Calculated properties

* RuCo2Si6 (P-3m1), +1% biaxial strain in the (11-20) plane: PBEsol average volume per atom 13.3 Å3/atom
* wurtzite CuCl (P63mc): PBEsol average volume per atom 18.6 Å3/atom; vs measured: volume 21.25 Å³/atom (diffraction)
* ordered InTe0.5Se0.5 (#8): PBE+D4 average volume per atom 32.6 Å3/atom
* strontium titanate (#38): PET-OMat-S (machine-learned potential) average volume per atom 12.4 Å3/atom; vs measured: SrTiO3 (Pm-3m): volume 11.91 Å³/atom (diffraction)
* PbPt2S2Te (#115), (100) plane strained biaxially by +1.6%: PBE average volume per atom 25.7 Å3/atom
* Mo3Cr2FeB (Fd-3m): PBE average volume per atom 12.7 Å3/atom
* ordered Si2.5Ge0.5C2 (#160): PET-OMat-S (machine-learned potential) average volume per atom 12.7 Å3/atom
* W2O5 (Cmmm): LDA average volume per atom 12.5 Å3/atom
* MgPb (#51): EAM (force field) (remark: doubtful: it relaxed to a cell whose proportions differ from the given one's by over 8%) average volume per atom 25.7 Å3/atom
* ordered Mg0.5Cd0.5Te (#156), (0001) plane strained biaxially by -1.5%: PET-MAD-S 1.6 (machine-learned potential) average volume per atom 33.9 Å3/atom
* AuPd (#166), (10-10) plane strained biaxially by +2.4%: PBE average volume per atom 17.0 Å3/atom
* ordered InAl0.5Ga0.5S3 (#146): MACE-MPA-0 (machine-learned potential) average volume per atom 20.3 Å3/atom
* AsPPbZn (#160): PBE average volume per atom 26.2 Å3/atom
* CoRh (#74): MACE-MPA-0 (machine-learned potential) average volume per atom 12.9 Å3/atom
* layered hexagonal scandium nitride, input structure: wurtzite (B4): PBE average volume per atom 13.6 Å3/atom; vs measured: ScN (Fm-3m): volume 10.94 Å³/atom (diffraction)
* ordered Mg0.5Zn0.5SnO3 (#146), (0001) plane strained biaxially by -1.5%: PBEsol average volume per atom 11.2 Å3/atom
* aluminum nitride, (10-10) plane strained biaxially by +0.8%: MEAM (force field) average volume per atom 10.5 Å3/atom; vs measured: unstrained AlN (P63mc): volume 10.43 Å³/atom (diffraction)
* GeMn3 (#221): PBEsol average volume per atom 11.7 Å3/atom
* Co3Pd2 (#166), (001) plane strained biaxially by +1.6%: PET-OMat-S (machine-learned potential) average volume per atom 13.2 Å3/atom
* CuZn (#99): vdW-DF2 average volume per atom 14.0 Å3/atom; vs measured: CuZn (Pm-3m): volume 12.77 Å³/atom (diffraction)
* Ba (Fm-3m): PBEsol average volume per atom 58.9 Å3/atom; vs measured: Ba (Im-3m): volume 62.50 Å³/atom (5 K, diffraction)
* B2AlP2As (P3m1), -1.2% uniaxial strain along [0001]: PET-MAD-S 1.6 (machine-learned potential) average volume per atom 15.0 Å3/atom
* Na6BiSbO8 (P2): PBE average volume per atom 13.4 Å3/atom
* 4H-germanium, (0001) plane strained biaxially by +3%: PBE average volume per atom 25.2 Å3/atom; vs measured: unstrained Ge (Fd-3m): volume 22.64 Å³/atom (298 K, diffraction)